Calculated properties

Compound  Symmetry  System  Method  Remark  Result  lab value
orthorhombic ordered In₀.₅Al₀.₅As₀.₂₅Sb₀.₇₅  Pmm2  +1.6% biaxial strain in the (100) plane  GGA-PBEsol  -  energy difference ΔE with respect to the unstrained lattice 4.731 meV per atom; mean in-plane normal stress in the tension-positive convention 1.552 GPa  -
Heusler MnPd2Al  Fm-3m  -  GGA-PBEsol  -  crystal density 8.659 g/cm3; mean NN distance 2.638 Å; a-axis lattice constant 6.092 Å; average distance from the Pd site to its 8 nearest neighbors 2.638 Å  -
GeS₂  -  ultrathin sheet, -0.8% biaxial strain in its plane  HSE06  -  ionization potential (IP) 6.35 eV  -
monoclinic ordered PtS₀.₅Se₁.₅  Cm  -1.6% biaxial strain in the (100) plane  PBE+D3(BJ)  -  distance from sulfur to the furthest atom in its first coordination sphere 2.419 Å; strain component in the direction normal to (100) 2.459 %  -
Li2O  Fm-3m  at 4 GPa  PET-MAD-S 1.6 (machine-learned potential)  -  mean atomic volume 7.6 Å3/atom  Li2O (Fm-3m) at ambient pressure: volume = 8.23 Å³/atom (diffraction)
trigonal HfZrTaN₃  P3m1  -  LAK  -  density of states N(E) averaged over approximately E_F ± 0.2 eV 0.319 states/eV per atom  -
Na4BrCl3  Pm-3m  +4.5% biaxial strain in the (001) plane, other dimensions held  PET-MAD-S 1.6 (machine-learned potential)  -  energy difference ΔE with respect to the unstrained lattice 16.48 meV per atom; mean in-plane normal stress in the tension-positive convention 2.218 GPa  -
orthorhombic ordered Sn₀.₃₁₂₅Ge₀.₆₈₇₅  Pmm2  -1.5% biaxial strain in the (010) plane  GFN1-xTB (tight binding)  -  energy difference ΔE with respect to the unstrained lattice 3.653 meV per atom; mean in-plane normal stress in the tension-positive convention -1.482 GPa  -
orthorhombic In₂GaP₃  Imm2  +1.5% uniaxial strain along [100]  MACE-MPA-0 (machine-learned potential)  -  mean atomic volume 24.9 Å3/atom  -
trigonal H₂CoO₂  P-3m1  -  r2SCAN+rVV10  -  density of states N(E) averaged over approximately E_F ± 0.2 eV 1.021 states/eV per atom; spin polarisation in the vicinity of the Fermi level -100 %; maximum atom-resolved spin moment 2.706 μ_B  -
monoclinic Co₅Ni  P2/m  +1.5% biaxial strain in the (001) plane  r2SCAN+rVV10  -  density of states N(E) averaged over approximately E_F ± 0.2 eV 0.909 states/eV per atom; spin polarisation in the vicinity of the Fermi level -70.93 %; maximum atom-resolved spin moment 1.939 μ_B  -
tetragonal Co₆RuPtC₂  P4/mmm  -  MACE-MPA-0 (machine-learned potential)  -  mean atomic volume 10.6 Å3/atom  -
rhombohedral ordered Sn₀.₀₆₂₅Ge₀.₁₈₇₅Si₀.₇₅  R3m  -  LDA  -  E_form 0.05 eV/atom  -
O₃Br  -  ultrathin sheet  GGA-PBE  -  electron effective mass 2.98 m0  -
monoclinic ordered CsAl₀.₅Ga₀.₅S₂  C2  -  HSE06@PBE  -  theoretical lowest direct band-gap energy E_dir 4.313 eV  -
rock-salt LaP  Fm-3m  -  GGA-PBE  doubtful  density of states N(E) averaged over approximately E_F ± 0.2 eV 0.082 states/eV per atom  -